La$_6$UO$_{12}$ (R-3) by r²SCAN → volume 17 Å³/atom; vs measured: volume = 16.62 Å³/atom (diffraction)
ordered Cd$_{0.25}$Zn$_{0.75}$O (P-43m) by r2SCAN+rVV10 → volume 13 Å³/atom
OsSn (P2$_1$3) by r²SCAN → volume 17 Å³/atom
Ag$_2$HfF$_7$ (Cmcm) by r²SCAN → volume 15 Å³/atom
La$_2$CoGaO$_6$ (R-3) by r2SCAN+U → volume 11 Å³/atom
In$_5$As$_3$S$_3$ (Cm) by r2SCAN+rVV10 → volume 27 Å³/atom
Dy$_2$Fe$_{14}$Al$_3$ (R3m) by r²SCAN → volume 14 Å³/atom
Sr$_2$N (R-3m) by r2SCAN+rVV10 → volume 29 Å³/atom
ordered CuGaSe$_{0.5}$S$_{1.5}$ (C2) by r²SCAN → volume 19 Å³/atom
MnPt$_3$ (I4/mmm) by r²SCAN → volume 15 Å³/atom; vs measured: MnPt3 (Pm-3m): volume = 14.83 Å³/atom (diffraction)
DyZr$_3$Ir$_2$ (Pmc2$_1$) by r²SCAN → volume 21 Å³/atom
TiTcSn4 (I4/mcm) by r²SCAN → volume 21 Å³/atom
Sr$_2$CaTi$_3$O$_9$ (P4/mmm) by HSE → volume 12 Å³/atom
GeV$_2$O$_7$ (Pa-3) by r²SCAN → volume 15 Å³/atom
Ni$_7$PdSi$_8$ (P-1) by r²SCAN → volume 12 Å³/atom
RuB$_2$ (P6/mmm) by r²SCAN → volume 9 Å³/atom; vs measured: RuB2 (Pmmn): volume = 8.97 Å³/atom (diffraction)